First-principles data

crystal & symmetry & system & functional & mean atomic volume [A^3/atom] & experiment \\
\hline
AlBN2 & #187 & - & PBE+D3(BJ) & 12.2 & - \\
CeTe & Fm-3m & - & MACE-MPA-0 (machine-learned potential) & 32.2 & volume = 31.95 Å³/atom (diffraction) \\
Y2Sc3N5 & C2/m & -0.75% biaxial strain in the (001) plane & PBE & 12.6 & - \\
WSiC2 & P3m1 & - & PET-MAD-S 1.6 (machine-learned potential) & 11.4 & - \\
Li2NiAlO4 & #12 & -3% biaxial strain in the (001) plane & PET-OMat-S (machine-learned potential) & 8.3 & - \\
Co2NiSi6 & #63 & - & GFN1-xTB (tight binding) & 14.0 & - \\
B2 MgLa & Pm-3m & -1% biaxial strain in the (001) plane & PBE+D3(BJ) & 29.4 & unstrained MgLa (Pm-3m): volume = 31.29 Å³/atom (diffraction) \\
Ti3Co3GeSi2 & #189 & -0.8% biaxial strain in the (0001) plane & PBE & 13.2 & - \\
WMoS2Te2 & #156 & +1.6% uniaxial strain along [1-100] & rev-vdW-DF2 & 21.7 & - \\
B2NP & #187 & - & PBE+D3(BJ) & 13.1 & - \\
Sc2GaN3 & #12 & - & PBEsol & 10.7 & - \\
Co2CTe & #31 & - & PBE & 13.5 & - \\
Na2NbAsO6 & #155 & - & revPBE & 16.4 & - \\
YAlSe3 & #167 & - & SevenNet-l3i5 (machine-learned potential) & 23.4 & - \\
filled skutterudite CaOs4Sb12 & Im-3 & - & PBE & 24.7 & - \\
In2GeSiO7 & #8 & - & PBEsol & 12.5 & - \\
cassiterite (SnO2) & - & -1.6% biaxial strain in the (001) plane & PBE+D3(BJ) & 12.2 & unstrained SnO2 (P42/mnm): volume = 11.92 Å³/atom (diffraction) \\
CuPt-ordered InGaSb2 & #160 & at 8 GPa & PBEsol & 27.8 & - \\
Ga4Al2P3Sb3 & #115 & P-4m2 order with 44% unlike pairs & LDA & 23.7 & - \\
PtS2 & P-3m1 & - & GFN1-xTB (tight binding) & 16.2 & volume = 18.26 Å³/atom (diffraction) \\
Si & #221 & - & r2SCAN & 16.1 & Si (Fd-3m): volume = 20.02 Å³/atom (298 K, diffraction) \\
Mg2HfGeO6 & #146 & - & SevenNet-l3i5 (machine-learned potential) & 10.9 & - \\
CoNiSi4 & #123 & +1% uniaxial strain along [001] & PBE & 13.0 & - \\
Ca2NbSnO6 & #123 & - & SevenNet-0 (machine-learned potential) & 13.5 & - \\
AgCu5I6 & Pm & +0.75% uniaxial strain along [010] & GFN1-xTB (tight binding) & 30.7 & - \\
ZrCuSi2 & P4/nmm & - & LDA & 14.8 & - \\
Au3Ag2Cu2Al2 & #156 & - & PET-OMat-S (machine-learned potential) & 15.9 & - \\
zinc-blende SnGe & - & - & PET-OMat-S (machine-learned potential) & 30.0 & - \\
InAlO3 & #194 & at 1.5 GPa & PBE+D3 & 11.2 & - \\
Si3GeO8 & #5 & - & PBEsol & 14.5 & - \\
CuPbF6 & #2 & - & MACE-MPA-0 (machine-learned potential) & 15.2 & - \\
PbTiN2 & #129 & - & r2SCAN & 14.4 & - \\